formula & space group & case & theory & remark & result & measured \\
\hline
Cr$_2$CsF$_6$ & C2/m, monoclinic & - & r2SCAN+U & the magnetic order is undecided & largest atomic moment 3.10 μB; magnetisation 0.56 T; lead of parallel spins over the best other order 1 meV per magnetic atom & - \\
Ca$_3$CSb & Pm$\bar{3}$m, cubic & - & GGA-PBE & - & net magnetic moment 0.00 μB/atom & - \\
Ni$_2$ZnF$_6$ & P$\bar{3}$1m, trigonal & - & r2SCAN+rVV10 & - & net magnetic moment 0.00 μB/atom & - \\
LiGeI3 & P3m1 & - & r2SCAN+D4 & - & formation energy -0.69 eV/atom & - \\
ZnBeEu$_2$Si$_2$ & Pmmn, orthorhombic & - & GGA-PBEsol & - & energy to lift an f electron into the empty bands, in the Hubbard-I limit 0.0 eV & - \\
Rh$_2$TeBr$_4$Cl & P$\bar{1}$, triclinic & - & r2SCAN+D4 & - & volume 25.1 Å³/atom & - \\
scheelite-type RbTcO4 & I41/a & - & HSE & - & theoretical least direct gap 4.93 eV & - \\
KPdCrF6 & C2 & - & r2SCAN+U & - & volume 16.0 Å³/atom & - \\
MoTi$_3$ & Fm$\bar{3}$m, cubic & - & r²SCAN & - & theoretical band gap 0.00 eV & - \\
Pt2In3 & P-3m1 & - & the RPA on formation and cohesion (on PBEsol's orbitals) & from fcc In & formation energy by the RPA -0.55 eV per atom & - \\
Nb$_2$AgLaO$_7$ & I$\bar{4}$m2, tetragonal & - & r²SCAN & - & volume 14.7 Å³/atom & Nb2AgLaO7 (I41/acd): volume = 14.63 Å³/atom (diffraction) \\
Ta$_3$C$_2$N & P6$_3$/mmc, hexagonal & compare: mixture & RPBE & - & volume in RPBE 11.27 Å³ per atom; formation energy in RPBE -0.680 eV per atom & - \\